DFT results

[SevenNet-l3i5 (machine-learned potential)] Co4Cu3Al7 (P3m1): volume = 13 Å3/atom
[PBEsol] ordered HgSe0.5Te0.5 (Pmc21): volume = 32 Å3/atom
[AM05] Sn2Ge3Pb7 (P3m1) (remark: doubtful: it includes the strain energy of another functional's geometry): formation energy = 0.3 eV atom⁻¹
[PBEsol] Li2AgAl (Fm-3m) (remark: without LO-TO splitting): highest phonon wavenumber at q = 0 (without LO–TO splitting) = 409 1/cm
[PBE+D3(BJ)] AlSb (F-43m): low-frequency dielectric constant = 13 [experimental value: static permittivity = 11 (zincblende)]
[r2SCAN] YNbO4 (P-4m2): volume = 11 Å3/atom [experimental value: YNbO4 (C2/c): volume = 12.36 Å³/atom (diffraction)]
[PBE0@PBE] MgGeO3 (P4mm): theoretical smallest direct gap = 4.778 eV [experimental value: MgGeO3 (Pbca): optical gap = 5.68 eV (polycrystal, 295 K, diffuse reflectance)]
[MACE-MPA-0 (machine-learned potential)] Mg5ZnS6 (Cmmm): volume = 18 Å3/atom
[PBEsol] V4Co4N (Imm2), uniaxial [010] strain of -2%: theoretical bandgap energy = 0.0 eV
[GLLB-SC] orthorhombic tridymite (SiO2) (C2221): theoretical bandgap energy = 10.0 eV [experimental value: SiO2 (phase not stated): band gap = 8.8 eV]
[vdW-DF-C09] FeNiB2 (I-4m2), +2.4% biaxial strain in the (100) plane: net magnetization = 0.3 μ_B/atom
[SevenNet-l3i5 (machine-learned potential)] Sr2GeSi2O8 (P4bm) (remark: without LO-TO splitting): highest phonon wavenumber at q = 0 (without LO–TO splitting) = 1030 1/cm